When AlGa<sub>2</sub>AsO<sub>7</sub> (space group Cm) is calculated with M06-SX, the calculated smallest direct gap is 5.713 eV.
When half-Heusler ZrIrSb (ε<sub>biax</sub> = -2.4% in the (001) plane) is calculated with HSE, the calculated smallest direct gap is 2.548 eV. When unstrained ZrIrSb (F-43m) is measured, the smallest direct gap is 1.9 eV (powder, diffuse reflectance).
When ordered Cd<sub>0.5</sub>Hg<sub>0.5</sub>Te (space group R3m) is calculated with r²SCAN (remark: doubtful: the gap is so narrow that the bands may be crossed or inverted), the calculated smallest direct gap is 0.133 eV.
We ran vdW-DF3-opt1 on KHI<sub>2</sub> (space group I4/mcm) and found that its calculated smallest direct gap is 3.846 eV.